First-principles data

Crystal & Space group & System & Method & Remark & Result & measured \\
\hline
Cd$_4$Zn$_2$SeS$_3$Te$_2$ & C2, No. 5 & - & LDA & - & volume 25.6 Å³/atom & - \\
magnesium lead sulfide (Mg$_2$PbS$_3$) & P$\bar{3}$m1, No. 164 & - & r²SCAN+D3(BJ) & - & energy of formation -1.36 eV/atom & - \\
GaAl3N2P2 & P3m1 & +1.5% biaxial strain in the (0001) plane & HSE12s & - & calculated smallest direct gap 0.208 eV & - \\
Sc$_3$Ir$_2$Zn intermetallic & P4/mmm, No. 123 & - & vdW-DF3-opt1 & doubtful & density of states within about 0.2 eV of the Fermi level 0.364 states/eV per atom & - \\
Nb$_2$WAl intermetallic & Fm$\bar{3}$m, No. 225 & - & GGA-PBEsol & - & volume 16.5 Å³/atom & - \\
Ba$_2$Ag$_5$YSe$_5$S & Cm, No. 8 & - & BEEF-vdW & - & mean electron mass 0.24 m_e & - \\
lead cadmium telluride (Pb$_3$CdTe$_4$) & Pmmm, No. 47 & (001) in-plane biaxial strain of -1% & GFN1-xTB (tight binding) & - & energy relative to the unstrained cell 2.853 meV/atom; mean in-plane stress, positive in tension -1.457 GPa & - \\
Cd$_3$BeSeTe$_3$ & Pmm2, No. 25 & - & GGA-PBEsol & doubtful & mean electronic relative permittivity 8.340; long-wavelength refractive index (mean over directions) 2.888 & - \\
Sc$_3$Zn$_2$Ga intermetallic & P$\bar{3}$m1, No. 164 & (0001) in-plane biaxial strain of +0.8% & HSEsol+SOC & - & density of states within about 0.2 eV of the Fermi level 0.505 states/eV per atom; energy relative to the unstrained cell 1.737 meV/atom; mean in-plane stress, positive in tension 1.740 GPa & - \\
Ca$_2$ScO$_3$Cl & P4/nmm, No. 129 & using the Sr$_2$ScO$_3$Cl cell parameters & r²SCAN & - & lowest optical phonon at the zone centre (negative if imaginary) -123.0 cm⁻¹; mean electronic relative permittivity 3.454; long-wavelength refractive index (mean over directions) 1.859; birefringence (extraordinary less ordinary index) -0.038 & - \\
scandium gallium copper oxide (ScGaCu$_2$O$_4$) & P$\bar{3}$m1, No. 164 & (1+1) SL & revM11 & - & calculated band gap 8.69 eV & - \\
ordered GaP$_{0.25}$As$_{0.25}$Sb$_{0.5}$ & Amm2, No. 38 & - & TASK & - & hole mass (harmonic mean over directions) 0.125 m_e & - \\
hafnium nitride (Hf$_3$N$_4$) & C2/m, No. 12 & - & r²SCAN & - & volume 13.1 Å³/atom & Hf3N4 (I-43d): volume 10.75 Å³/atom (diffraction) \\
zinc germanide (Zn$_2$Ge) & Fm$\bar{3}$m, No. 225 & - & r²SCAN-L & - & volume 17.9 Å³/atom & - \\
Ir$_4$Ni intermetallic & I4/m, No. 87 & - & PET-OMat-S (machine-learned potential) & - & shear modulus (Hill average) 162.1 GPa; Young's modulus (Hill average) 412.7 GPa; elastic constant C11 486.2 GPa; elastic constant C12 209.6 GPa; elastic constant C13 217.7 GPa; elastic constant C33 461.8 GPa & - \\
copper yttrium chloride (CuYCl$_4$) & I$\bar{4}$, No. 82 & - & GGA-PBEsol & doubtful: it relaxed to a cell whose proportions differ from the given one's by over 8% & volume 27.7 Å³/atom & - \\
PbAg$_{2}$BeTe$_{4}$ & I-42m & - & PET-OMAD-S (machine-learned potential) & - & bulk modulus 44 GPa & - \\
LiAgB$_2$Te$_4$ & I$\bar{4}$, No. 82 & - & r²SCAN & - & mean electron mass 0.57 m_e & - \\
cesium potassium lead oxide (CsKPb$_2$O$_3$) & C2, No. 5 & - & r²SCAN+rVV10 & - & volume 23.8 Å³/atom & - \\
ZrCu$_2$Ga intermetallic & Fm$\bar{3}$m, No. 225 & uniaxial strain ∥ [111]: -0.75% & r²SCAN+rVV10+SOC & - & volume 14.6 Å³/atom & - \\
ordered TiSi$_{0.5}$Ge$_{0.5}$O$_4$ & I$\bar{4}$m2, No. 119 & - & HISS & doubtful & hole mass (harmonic mean over directions) 1.270 m_e & - \\
ScNbP2 & R3m & - & r²SCAN & - & energy of formation -1.35 eV/atom & - \\
InGa$_5$P$_5$Sb & P3m1, No. 156 & - & r²SCAN & doubtful & lowest optical phonon at the zone centre (negative if imaginary) 37.08 cm⁻¹ & - \\
V$_3$Ir$_5$ intermetallic & Amm2, No. 38 & - & PET-OMat-S (machine-learned potential) & - & energy of formation -0.49 eV/atom & - \\